formula & space group & method & theoretical band-gap energy [eV] & experiment \\
\hline
ordered Cs$_{0.2}$Rb$_{0.8}$F & C2/m & HSE06 & 7.6 & - \\
LiFe$_6$PdN$_2$ & P4/mmm & r²SCAN & 0.0 & - \\
Cs2PbZnF6 & Fm-3m & an optimally tuned hybrid with spin-orbit coupling & 6.9 & - \\
LuMn$_2$Ge$_2$ & I4/mmm & PBE & 0.0 & - \\
Pt2SnSe6 & P-31m & r²SCAN+rVV10 & 0.8 & - \\
RbNaSc2O4 & C2/m & HSE06 & 5.2 & - \\
ordered AuBr$_{0.5}$Cl$_{0.5}$ & I4$_1$md & HSE06 & 2.5 & - \\
ScGa3 & P63/mmc & r²SCAN & 0.0 & ScGa3 (Pm-3m): band gap 0 eV (a metal, no gap) \\
Hg$_2$CdO$_2$ & C2/m & r²SCAN+rVV10 & 0.7 & - \\
LiBaSb & P6$_3$/mmc & PBE & 0.8 & - \\
La$_2$PdAs$_2$ & P6$_3$/mmc & HSE06 & 0.0 & - \\
perovskite YScO$_3$ & - & HSE06 & 6.3 & YScO3 (amorphous): band gap 6.0 eV (film) \\